DFT results

| Compound | Symmetry | System | experiment | Theory | Remark | Result |
|---|---|---|---|---|---|---|
| monoclinic LaRuSi2 | P2_1/m, no. 11 | point defect Y_La, 1 in 8 | - | PBEsol | - | substitution energy E_sub -0.06 eV |
| monoclinic Hf6C3N2O | C2/m, no. 12 | - | - | PBEsol | - | density of states N(E) averaged over approximately E_F ± 0.4 eV 0.235 states/eV per atom; Voigt–Reuss–Hill shear modulus 177.1 GPa; polycrystalline Young's modulus (Hill) 431.0 GPa; polycrystalline Poisson's ratio ν (Hill average) 0.217; polycrystalline longitudinal sound velocity 6.045 km/s; speed of sound (shear waves, polycrystal) 3.634 km/s |
| anti-PbCl2-type Rb2Te(010) slab | - | 8.2 Å film | Rb2Te (phase not stated): ionisation energy = 3.7 eV (photoemission threshold) | HISS | - | E_vac − E_VBM 3.85 eV |
| hexagonal Zr4GaPN2 | P-6m2, no. 187 | - | - | PBEsol | - | calculated band-gap energy 0.00 eV |
| orthorhombic OsCl4 | Cmmm, no. 65 | vanadium-for-osmium substitution, 1 in 6 | - | r²SCAN+D3(BJ) | - | lattice parameter a 7.960 Å; cell length b 8.355 Å; lattice constant c 3.562 Å; average of the 6 shortest interatomic distances from the doping site 2.330 Å; change in cell volume per atom 0.042 % |
| monoclinic SnSO5 | C2/c, no. 15 | - | - | r2SCAN | - | Voigt–Reuss–Hill shear modulus 30.37 GPa; polycrystalline Young's modulus (Hill) 79.18 GPa; polycrystalline Poisson's ratio ν (Hill average) 0.304; polycrystalline longitudinal sound velocity 5.092 km/s; speed of sound (shear waves, polycrystal) 2.703 km/s; Debye temperature (elastic) 380.8 K |
| monoclinic Ta5Cu(110) slab | C2/m, no. 12 | 9.6 Å film | - | r2SCAN | - | E_vac − E_F 3.80 eV |
| tetragonal LaRuFeSi2(100) slab | I-4m2, no. 119 | 4.1 Å film | - | vdW-DF-cx | doubtful: it includes the strain energy of another functional's geometry | surface energy 2.16 J/m^2 |
| tetragonal CaGa3Al | I4mm, no. 107 | - | - | r²SCAN+D3(BJ) | - | density of states N(E) averaged over approximately E_F ± 0.4 eV 0.217 states/eV per atom |
| triclinic Fe3Al2Si3 | P-1, no. 2 | - | band gap = 0.18 eV (polycrystal, Arrhenius plot of resistivity) | MS2 | - | calculated band-gap energy 0.59 eV |
| cubic Pd7Au | Fm-3m, no. 225 | - | - | LDA | - | density of states N(E) averaged over approximately E_F ± 0.4 eV 1.543 states/eV per atom |
| orthorhombic SrZnO2(100) slab | Pnma, no. 62 | 14.5 Å film | - | LDA | doubtful: the cells may differ in a second way, such as a distortion that only some of them made, so their differences needn't come from the stated change | electron affinity (EA) 3.94 eV |
| monoclinic In2S3 | Cm, no. 8 | neutral point defect V_In, 35-atom cell | - | r2SCAN | - | avg. 1NN radial relaxation around the defect (+ outward, − inward) -0.441 Å; largest displacement of a host atom 1.958 Å |
| ZrInSb2 | Amm2 | (010) surface, 4.0 Å film | - | PBEsol | - | density of states N(E) averaged over approximately E_F ± 0.2 eV 0.780 states/eV per atom |
| trigonal Pb3Zr2TiO9 | P3m1, no. 156 | neutral point defect V_Pb (site 1 of 3), 30-atom cell | - | TPSSh | - | calculated maximum gap around the Fermi energy 3.420 eV; calculated energy gap between occupied and unoccupied states 0.000 eV; total magnetic moment per cell 1.999 μ_B; maximum local spin moment 0.229 μ_B |
| trigonal TaVN(11-20) slab | P3m1, no. 156 | 7.5 Å film | - | HSE06 | - | E_vac − E_F 3.51 eV |
| monoclinic Au3In4 | C2/m, no. 12 | neutral point defect Au_i, 28-atom cell | - | HISS | - | density of states N(E) averaged over approximately E_F ± 0.4 eV 0.283 states/eV per atom |
| tetragonal TaN(110) slab | I4_1md, no. 109 | 5.1 Å film | - | MS0 | doubtful: it includes the strain energy of another functional's geometry | surface energy 3.04 J/m^2 |
| η-Mn3N2(101) slab | - | 8.2 Å film | - | PBEsol | not the ground state; doubtful: the cells may be in different spin or electronic states, so their differences needn't come from the stated change | surface energy 1.62 J/m^2 |
| tetragonal Ta3Ge2(100) slab | P4/mbm, no. 127 | 3.4 Å film | - | PBEsol | - | E_vac − E_F 4.52 eV |
| MgLa2InN | P4/mmm | Fe substituting for Mg, 1 in 6 | - | HSE06 | - | substitution energy E_sub 0.66 eV |
| tetragonal GaBi2 | I4/mmm, no. 139 | - | - | MACE-MPA-0 (machine-learned potential) | without LO-TO splitting | ω_max(Γ) 99 cm^-1 |
| orthorhombic V15W | Cmmm, no. 65 | neutral point defect Vac_V (site 1 of 7), 32-atom cell, W-rich | - | PET-OMAD-S (machine-learned potential) | - | ΔE_f 2.41 eV |
| orthorhombic Ga2PSb | Pmc2_1, no. 26 | - | - | r2SCAN | - | bulk modulus B 68 GPa |
| trigonal TlNiGaF6(11-20) slab | P312, no. 149 | 10.4 Å film | - | HISS | - | net magnetization 0.22 μ_B/atom |
| cubic Rb2LiVF6 | Fm-3m, no. 225 | - | - | LDA | - | spin polarisation in the vicinity of the Fermi level 100 %; maximum local spin moment 1.807 μ_B |
| Y2Sc3GaN6 | C2/m | neutral O interstitial, 36-atom cell, from the pure elements | - | HSE06 | doubtful: it includes the strain energy of another functional's geometry | ΔE_f -0.49 eV |
| In2Ga2SSe3 | Pm | sheet, 1 layer | - | HSE06+D3 | - | calculated minimum direct band gap 2.599 eV |
| Pd18TlIn26 | R3m | - | - | r2SCAN | - | lattice parameter a 13.71 Å; lattice constant c 16.61 Å |
| orthorhombic Hf3Se | Cmcm, no. 63 | point defect Zr_Hf (15-fold site), 1 in 18 | - | HSE06 | - | density of states N(E) averaged over approximately E_F ± 0.4 eV 0.450 states/eV per atom |
| trigonal La3SeS2 | P-3m1, no. 164 | neutral point defect V_La (next to 6 S), 24-atom cell | - | PBEsol | - | density of states N(E) averaged over approximately E_F ± 0.4 eV 0.496 states/eV per atom |
| monoclinic Rb4IrO4(010) slab | C2/m, no. 12 | 12.9 Å film | - | r2SCAN | doubtful: two programs disagree under PBEsol | maximum local spin moment 1.345 μ_B |